crystal & space group & case & experiment & functional & calculated band gap [eV] \\
\hline
rock-salt SnSe & Fm-3m & -4.5% uniaxial strain along [111], other dimensions held & unstrained SnSe (orthorhombic layered, Pnma): band gap 0.98 eV (80 K, optical absorption) & HSE06 hybrid DFT & 0.00 \\